NiSi in Pmmn, orthorhombic, +2.4% uniaxial deformation along [010]
functional: PET-OMat-S (machine-learned potential)
V/N: 11.6 Å³ per atom
measured: unstrained NiSi (Pnma): volume 12.09 Å³/atom (diffraction)

LaRu<sub>3</sub>Pb<sub>2</sub> in P6/mmm, hexagonal, 1.5 GPa
functional: PBEsol
V/N: 20.3 Å³ per atom

CsK<sub>3</sub>Cl<sub>4</sub> in R-3m, rhombohedral, -1.6% uniaxial deformation along [11-20]
functional: PBE
V/N: 35.0 Å³ per atom

CsTiTeSe in Pmm2
functional: MACE-MPA-0 (machine-learned potential)
V/N: 41.4 Å³ per atom

CuAu-ordered GaAlAs<sub>2</sub> in P-4m2, tetragonal, +2% uniaxial deformation along [001]
functional: PET-OMat-S (machine-learned potential)
V/N: 23.9 Å³ per atom

Zn3S2Se in P3m1, +1.2% biaxial strain in the (0001) plane
functional: PBEsol
V/N: 20.6 Å³ per atom

TiRuIrAl in P4mm, tetragonal, +2% uniaxial deformation along [110]
functional: PET-OMat-S (machine-learned potential)
V/N: 14.4 Å³ per atom

K<sub>2</sub>HN in R3m, rhombohedral
functional: r2SCAN
V/N: 20.5 Å³ per atom

TiO<sub>2</sub>-B, +1% uniaxial deformation along [010]
functional: PET-OMAD-S (machine-learned potential)
V/N: 11.8 Å³ per atom
measured: unstrained TiO2 (P42/mnm): volume 10.39 Å³/atom (diffraction)

Sc<sub>5</sub>AlN<sub>6</sub> in C2/m, monoclinic, ε<sub>biax</sub> = +2% in the (001) plane
functional: SevenNet-l3i5 (machine-learned potential)
V/N: 11.4 Å³ per atom

LiGeH3O3 in Pna21
functional: PBE+D3(BJ)
V/N: 10.0 Å³ per atom

RbMnZn<sub>3</sub>F<sub>9</sub> in P-6c2, hexagonal
functional: PBE+U
V/N: 19.3 Å³ per atom